Computed values

At the HISS level, neutral V_F in F6 Rh1 Sr1 in R-3m (24-atom supercell) shows a net μ_spin per cell of 2 μB and a maximum atom-resolved spin moment of 0.719 μB.

According to r²SCAN+D3(BJ), the (110) surface of Ti5RhPd4 in P4/mmm (8.0 Å film) has a work function Φ of 4.16 eV.

According to LDA, a neutral Sb vacancy (site 1 of 3) in InGa5As3Sb3 in Pmm2 (24-atom cell) has a computed E_LUMO − E_HOMO of 0.000 eV.

According to MS0, Hf in Im-3m has a cell volume per atom of 21.2 A^3/atom. In the lab, Hf (P63/mmc) shows a volume of 22.35 Å³/atom (diffraction).

According to MACE-MPA-0 (machine-learned potential), Cu_Pt (next to 12 Pt) in Mg1 Pt7 in Fm-3m (1 out of 28) has a substitutional energy of -0.01 eV.

According to HSE06, neutral H_i in ordered HgS0.25Se0.5Te0.25 in I-42m (relative to the pure elements, supercell of 32 atoms) (remark: doubtful: it includes the strain energy of another functional's geometry) has a ΔEf of 0.81 eV.

According to HSE06, a (101) film of Au1 Bi2 Y1 (~8 Å slab cut parallel to {112} of the tetragonal parent structure, with Sn occupying the outermost Bi sites) has a computed bandgap of 0.00 eV.

At the r2SCAN level, Ag1 Co1 La2 in P21/m shows a shortest interatomic distance of 2.511 Å.